r2SCAN run on AgInS2 (R3m) finished: average volume per atom = 24.9 Å³/atom [measured: AgInS2 (R-3m): volume = 19.76 Å³/atom (diffraction)]
HSE06 run on AgCu5 (#47) finished: computed band gap E_g = 0.00 eV
r2SCAN run on CsInSe (#12) finished: enthalpy of formation = -0.90 eV/atom
PET-OMat-S (machine-learned potential) run on RuCoAl (#63) finished: K_0 = 182 GPa
r2SCAN run on MnNiAl2 (#65) finished: average DOS within approximately ±0.4 eV of the Fermi level = 0.447 states/eV per atom, spin polarization ratio near the Fermi energy = 1.75 %, max. atomic spin moment m_s = 3.067 μB
WC run on NiCuSb2 (#164) finished: average volume per atom = 18.1 Å³/atom [measured: volume = 18.26 Å³/atom (diffraction)]
LDA run on Ti3Mn (#71) finished: average DOS within approximately ±0.2 eV of the Fermi level = 0.978 states/eV per atom, mean Fermi velocity ⟨v_F⟩ = 2.786 10⁵ m/s
r2SCAN run on CaPbF6 (Fm-3m), at 8 GPa finished: softest optical mode frequency at q = 0 (negative if unstable) = -110.7 cm-1, average ε_∞ = 2.013, polarization-averaged long-wavelength refractive index = 1.419, extraordinary minus ordinary refractive index = 0.000
OFR2 run on MgCuPtAl (#216) finished: average volume per atom = 14.2 Å³/atom
SCAN run on MgLa2Y (P4mm) finished: average DOS within approximately ±0.2 eV of the Fermi level = 1.240 states/eV per atom, mean Fermi velocity ⟨v_F⟩ = 2.937 10⁵ m/s
r2SCAN run on Ca2RhAl3 (#166) finished: average volume per atom = 19.6 Å³/atom
r2SCAN run on Ir4Ga3Ge (P4/mmm) finished: average volume per atom = 14.0 Å³/atom
PET-OMat-S (machine-learned potential) run on Zn2Cd2SeS2Te (#8) finished: enthalpy of formation = -0.61 eV/atom
PBEsol run on rhombohedral LaGaO3 (#167), at 15 GPa finished: average volume per atom = 10.9 Å³/atom [measured: LaGaO3 (R-3c) at ambient pressure: volume = 11.91 Å³/atom (diffraction)]
PBEsol run on Li6Cl2IBr3 (P1) finished: VRH shear modulus G = 6.59 GPa, VRH-averaged elastic modulus E = 17.93 GPa, maximum zone-centre vibrational frequency of the computational cell = 376.2 cm-1, ΔE_mix vs. Imm2 Li3ClI2 and Imm2 Li3ClBr2 = 2.794 meV per atom, Poisson's ratio (Voigt–Reuss–Hill average) = 0.359, polycrystalline longitudinal elastic wave velocity v_l = 3.300 km s⁻¹
MS-PBEl run on TaVPt6 (#65) finished: average volume per atom = 14.9 Å³/atom